r2SCAN+rVV10 run on CaPdCl4 in P-42_1m, tetragonal finished: volume = 25.5 Å^3/atom
r2SCAN+U run on SrV2F6 in P-31m finished: volume = 14.8 Å^3/atom
GGA-PBE run on NaScSn in Pnma, orthorhombic finished: volume = 27.9 Å^3/atom
r²SCAN run on ThTa2N4 in Pmm2 finished: volume = 13.7 Å^3/atom
HSE run on NaTaO2 in P-6m2, hexagonal finished: volume = 10.9 Å^3/atom
r²SCAN run on Ba2NdZn6 in Imma, orthorhombic finished: volume = 25.3 Å^3/atom
GGA-PBE run on CrSiB in Cmcm, orthorhombic finished: volume = 9.6 Å^3/atom
r²SCAN run on ZrAl in P4/mmm, tetragonal finished: volume = 19.2 Å^3/atom
r2SCAN+U run on CsCoO2 in Pna2_1, orthorhombic finished: volume = 18.1 Å^3/atom
r2SCAN+U run on CoMnO2 in Pna2_1, orthorhombic finished: volume = 12.6 Å^3/atom
r2SCAN+rVV10 run on Mn3FeTe4 in I-42m, tetragonal finished: volume = 28.1 Å^3/atom
r²SCAN run on Na3OsO6 in P2_1, monoclinic finished: volume = 12.7 Å^3/atom
GGA-PBE run on LaRh2Ga3 in P6/mmm, hexagonal finished: volume = 18.3 Å^3/atom
r²SCAN run on Cu3PO4 in R3c finished: volume = 11.4 Å^3/atom
r2SCANh run on NaSbO2 in C2/c, monoclinic finished: volume = 15.4 Å^3/atom
r²SCAN run on Na3InV2O8 in C2/m, monoclinic finished: volume = 13.2 Å^3/atom
GGA-PBE run on Ca2Hf5O12 in P1, triclinic finished: volume = 12.7 Å^3/atom
GGA-PBE run on Cs3MnCl6 in P2_1/c, monoclinic finished: volume = 36.3 Å^3/atom
r²SCAN run on MgAuF7 in Imma, orthorhombic finished: volume = 14.7 Å^3/atom
GGA-PBE run on Gd2NiO4 in I4/mmm, tetragonal finished: volume = 12.9 Å^3/atom
r2SCAN+U run on O1-CoO2 finished: volume = 10.5 Å^3/atom [experimental value: CoO2 (Cm): volume = 10.12 Å³/atom (diffraction)]
r2SCAN+U run on MnFe2V3O12 in Cc, monoclinic finished: volume = 10.4 Å^3/atom
r²SCAN run on FePd2Pt in P4/mmm, tetragonal finished: volume = 14.5 Å^3/atom
r²SCAN run on Na2CaS2 in Pbcn, orthorhombic finished: volume = 25.3 Å^3/atom
r2SCAN+rVV10 run on CsAu3O2 in Cmcm, orthorhombic finished: volume = 22.0 Å^3/atom
GGA-PBE run on CsSc(SeO3)2 in R-3m, rhombohedral finished: volume = 19.0 Å^3/atom [experimental value: CsSc(SeO3)2 (Pnma): volume = 17.12 Å³/atom (298 K, diffraction)]
r2SCAN+U+rVV10 run on Cs3Mn2F9 in C2 finished: volume = 18.2 Å^3/atom
r²SCAN run on Mg3Fe9Cr4O24 in P1, triclinic finished: volume = 10.3 Å^3/atom
r²SCAN run on Ta3Ni3BP2 in P-62m, hexagonal finished: volume = 12.2 Å^3/atom
r2SCAN+rVV10 run on Cu2PdTe2I2 in P-3m1 finished: volume = 26.6 Å^3/atom
GGA-PBE run on NaTl-type NaIn finished: volume = 26.0 Å^3/atom [experimental value: volume = 24.63 Å³/atom (diffraction)]
r²SCAN run on RbNaSrBr4 in Imma, orthorhombic finished: volume = 40.7 Å^3/atom